First-principles data

crystal  space group  system  theory  mean atomic volume [Å³/atom]  experimental value
orthorhombic Li3Lu2ScPt3Pb3  #44  -  HSE  18.5  -
tetragonal KNi2Se2  #139  at 8 GPa  mBEEF  17.7  KNi2Se2 (I4/mmm) at ambient pressure: volume 20.49 Å³/atom (300 K, diffraction)
monoclinic Mg2LiTlSe4  #8  -  GGA-PBEsol  26.4  -
tetragonal In2AsBi  #122  -  LC-ωPBE  30.6  -
hexagonal CaCu2Ga3  #191  -  PET-OMAD-S (machine-learned potential)  16.4  -
YSF  P4/nmm  -  r²SCAN  19.3  YSF (P63/mmc): volume 19.75 Å³/atom (diffraction)
trigonal GaBNP  #156  -1.2% biaxial strain in the (0001) plane  PET-OMat-S (machine-learned potential)  11.8  -
half-Heusler MgPtSb  -  -  PBEsol+SOC  20.5  -